Ru3Co2Ni (space group Cmmm) was studied in PBE, where its magnetization M equals 0.34 Bohr magnetons per atom.
SrLaFeTiO6 (space group F-43m) was studied in SCAN, where its magnetization M equals 0.50 Bohr magnetons per atom.
Within PBE, NaMn2InTe4 (space group I-42m) ([110] axis strained by +4.5%, remaining dimensions unchanged) is found to have a magnetization M of 0.00 Bohr magnetons per atom.
Heusler Co2FeGe (space group Fm-3m) was studied in LAK, where its magnetization M equals 1.50 Bohr magnetons per atom. In the lab, it shows a saturation moment per atom of 1.48 μB (Heusler).
MnRuCo2Ge2 (space group P-3m1) was studied in PBE, where its magnetization M equals 0.84 Bohr magnetons per atom.
Within PBEsol, Mo3Ru6Co (space group P3m1) ((0001) plane strained biaxially by -0.75%) is found to have a magnetization M of 0.13 Bohr magnetons per atom.
TlCrMn2O6 (space group P2_1/c) was studied in r2SCAN, where its magnetization M equals 1.10 Bohr magnetons per atom.
MnCoNi2 (space group Pmm2) (-4.5% biaxial strain in the (001) plane, other dimensions held) was studied in PBEsol (remark: doubtful), where its magnetization M equals 0.90 Bohr magnetons per atom.
calcite-type FeBO3 (space group R-3c) was studied in LDA (remark: not the ground state), where its magnetization M equals 0.76 Bohr magnetons per atom.
TaNb3Co8 (space group R3m) ((0001) plane strained biaxially by +2%) was studied in PBE, where its magnetization M equals 0.20 Bohr magnetons per atom.
Sr2RuNbO6 (space group P4/mmm) (at 1.5 GPa) was studied in revPBE, where its magnetization M equals 0.00 Bohr magnetons per atom.
ZrReS4 (space group P-6m2) was studied in PBE+D3(BJ), where its magnetization M equals 0.03 Bohr magnetons per atom.
Within PBE, stannite Cu2MnSnSe4 (space group I-42m) (+3.6% shear, axes [001] and [100]) is found to have a magnetization M of 0.59 Bohr magnetons per atom.
Within LDA, Ti3VO8 (space group Cm) ((001) plane strained biaxially by -2%) is found to have a magnetization M of 0.08 Bohr magnetons per atom.
Within r2SCAN, LiAg3Ir2O6 (space group C2/m) ([010] axis strained by -3%, remaining dimensions unchanged) is found to have a magnetization M of 0.17 Bohr magnetons per atom.
Within PW91, defect chalcopyrite MnGa2S4 is found to have a magnetization M of 0.71 Bohr magnetons per atom.
Within WC, SrFeO2 (space group P4/mmm) (FM spin arrangement) is found to have a magnetization M of 0.78 Bohr magnetons per atom.
Within PBE+U, NaCr3Fe2O8 (space group R-3m) is found to have a magnetization M of 0.07 Bohr magnetons per atom.
Within HSEsol, Sr2HfRuO6 (space group P4/mmm) (remark: doubtful) is found to have a magnetization M of 0.21 Bohr magnetons per atom.
Fe2Co5Ni3 (space group P3m1) was studied in PBEsol, where its magnetization M equals 1.43 Bohr magnetons per atom.
CaNiSi2O6 (space group C2/c) (+2% uniaxial strain along [001], other dimensions held) was studied in PBE, where its magnetization M equals 0.20 Bohr magnetons per atom.
PtFeCo3Ni3 (space group P4mm) was studied in PBEsol, where its magnetization M equals 1.26 Bohr magnetons per atom.
CoFe (space group Cmmm) was studied in r2SCAN, where its magnetization M equals 2.29 Bohr magnetons per atom. In the lab, CoFe (CsCl type (B2), Pm-3m) shows a saturation moment per atom of 2.35 μB (atomically ordered).
Within PBE, LaCeNiO4 (space group I4mm) (+3% biaxial strain in the (001) plane) (remark: doubtful) is found to have a magnetization M of 0.06 Bohr magnetons per atom.
Within PBEsol+D3(BJ), H12CuSnN2O6 (space group P-1) is found to have a magnetization M of 0.05 Bohr magnetons per atom.
Within PBE, IrAg3 (space group Pnnm) is found to have a magnetization M of 0.13 Bohr magnetons per atom.
Within rVV10, TaVSn2S6TeSe (space group P3m1) ((0001) plane strained biaxially by +2.4%) is found to have a magnetization M of 0.10 Bohr magnetons per atom.
Within PBE, IrCo2 (space group P-3m1) (remark: not the ground state) is found to have a magnetization M of 1.13 Bohr magnetons per atom.
Cd2Ni2Ta2O9 (space group P-3c1) was studied in r2SCAN, where its magnetization M equals 0.27 Bohr magnetons per atom.
Within r2SCAN, spinel CuCr2Se4 is found to have a magnetization M of 0.74 Bohr magnetons per atom. Measurements on CuCr2Se4 (Fd-3m) find a saturation moment per atom of 0.68 μB (5 K, magnetometry).
Within PBE, Mn3Co3Sn2 (space group P4mm) (+2.25% strain applied along the [100] axis) (remark: not the ground state) is found to have a magnetization M of 1.42 Bohr magnetons per atom.
NaCrSe2 (space group R-3m) (+4.5% shear, axes [0001] and [1-100]) was studied in LDA, where its magnetization M equals 0.75 Bohr magnetons per atom. Measurements on unstrained NaCrSe2 (R-3m) find a saturation moment per atom of 0.75 μB (single crystal, in a saturating field, 2 K, SQUID magnetometry).